compound & symmetry & case & functional & remark & result & observed \\
\hline
TlScS$_2$ (thallium scandium sulfide) & P6$_3$/mmc & Hg on the Sc site, +1% biaxial strain in the (0001) plane, 1/8 doping & GGA-PBEsol & - & calculated largest E$_g$ near the Fermi energy 0.465 eV; calculated energy separation between the highest filled and lowest empty states 0.000 eV & undoped TlScS2 (P63/mmc): band gap 1.51 eV (optical) \\
Ti-Mo compound TiMo & Cmmm & (010) facet, t$_{film}$ = 4.6 Å & GGA-PBEsol & - & vacuum work function 4.7 eV & - \\
CdHgS$_2$ (cadmium mercury sulfide) & P3m1 & (11$\bar{2}$0) facet, t$_{film}$ = 4.1 Å & vdW-DF-cx & - & calculated bandgap energy 1.9 eV & - \\
SnSi$_3$ (tin silicide) & P3m1 & neutral Sn vacancy defect, 36-atom host supercell, Sn-rich regime & GGA-PBE & doubtful & defect formation enthalpy ΔH$_f$ 2.0 eV & - \\
monoclinic GaTe & C2/m & sheet, 3 layers & SevenNet-l3i5+D3(BJ) (machine-learned potential) & - & cleavage energy E$_{cl}$ 0.3 J/m^2 & - \\
gallium selenide & - & neutral Se vacancy defect in a sheet, supercell of 36 atoms & GGA-PBEsol & - & calculated largest E$_g$ near the Fermi energy 0.898 eV; calculated energy separation between the highest filled and lowest empty states 0.898 eV & - \\
Ti$_2$NCl & P$\bar{3}$m1 & - & GGA-PBE & doubtful: it includes the strain energy of another functional's geometry & formation energy per atom -1.2 eV atom⁻¹ & - \\
Al$_2$PAs & R3m & Ge on the Al site (next to 1 As and 3 P), substitution level 1/14 & r²SCAN & - & substitutional energy 2.3 eV & - \\
CaHgOS & P63mc & under +1.6% of biaxial strain in the (0001) plane (on the ordered crystal's own axes) & r²SCAN & - & calculated largest E$_g$ near the Fermi energy 1.186 eV; calculated energy separation between the highest filled and lowest empty states 1.186 eV & - \\
(11$\bar{2}$0) CdBe$_4$S$_3$Se$_2$ surface & R3m & t$_{film}$ = 7.2 Å & r²SCAN & - & calculated bandgap energy 3.1 eV & - \\
InGaPSb & P222$_1$ & neutral P vacancy defect, pure-element reservoirs, 32-atom supercell & r²SCAN & doubtful & defect formation enthalpy ΔH$_f$ 2.4 eV & - \\
ZrScHg6 & P-6m2 & neutral Zr-on-Hg antisite (site 1 of 2), 24-atom cell, from the pure elements & SevenNet-0 (machine-learned potential) & - & defect formation enthalpy ΔH$_f$ -0.1 eV & - \\